First-principles data

formula; symmetry; system; method; volume [Å³/atom]; experimental value
C15 ScAl2; Fd-3m; at 6 GPa; PBEsol; 16.8; -
VNb3P4; Pmm2, No. 25; -; PBE; 15.4; -
Pb2CdTe3; P-3m1, No. 164; -; r2SCAN; 32.5; -
NiZnGa2; P-3m1, No. 164; -; PBEsol; 15.5; -
nickel orthosilicate; Fd-3m, No. 227; ISPIN = 1; WC; 9.2; Ni2SiO4 (Fd-3m): volume 9.30 Å³/atom (293 K, diffraction)
CuIn2; Amm2, No. 38; external pressure of 2 GPa; PET-OMAD-S (machine-learned potential); 20.7; -
TiTa; Cmmm; -; LDA; 16.5; -
Cu3Ag3Sn2; P4mm, No. 99; ε_biax = -4.5% in the (001) plane; MACE-MPA-0 (machine-learned potential); 17.1; -
ZrW2MoN4; P3m1, No. 156; +2% [11-20] uniaxial strain; PET-OMAD-S (machine-learned potential); 10.5; -
Cu2HgSiTe4; C2; -; r2SCAN; 28.1; -
L10 NiFe; P4/mmm; started as P4/mmm; MEAM (force field); 11.5; volume 11.49 Å³/atom (diffraction)
Zn5S3Te2; I-4m2, No. 119; -; PET-OMat-S (machine-learned potential); 23.7; -
Ag2InSn; P3m1, No. 156; ε_biax = +2% in the (0001) plane; SevenNet-0 (machine-learned potential); 23.1; -
γ-indium monoselenide; -; -; PBE+D3(BJ); 29.3; -
palladium sulfide; P42/mmc, No. 131; -; PET-OMat-S (machine-learned potential); 19.3; PdS (P42/m): volume 17.07 Å³/atom (diffraction)
NaLiTaNbO6; C2; -1% uniaxial strain along [001]; PET-OMAD-S (machine-learned potential); 12.8; -
sodium chloride; -; -; r2SCAN; 21.8; volume 22.42 Å³/atom (295 K, diffraction)
Pb4SSe3; Pmm2, No. 25; -; rev-vdW-DF2; 28.7; -
Au2ClI; R-3m, No. 166; -; LDA; 22.3; -
rutile TiO2; P42/mnm; +0.5% biaxial strain in the (001) plane; r2SCAN+D3(BJ); 10.4; unstrained TiO2 (P42/mnm): volume 10.40 Å³/atom (diffraction)
Au3Cu3Sn2; P-6m2, No. 187; ε_biax = +1% in the (0001) plane; r2SCAN; 17.1; -
Co3NiSi4; R3, No. 146; ε_biax = -1.5% in the (0001) plane; GFN1-xTB (tight binding); 11.6; -
r-boron nitride; -; -; GFN1-xTB (tight binding); 9.2; BN (F-43m): volume 5.91 Å³/atom (diffraction)
BaFe2PAs; I4mm, No. 107; ε_biax = -1.5% in the (110) plane; PBEsol; 17.6; -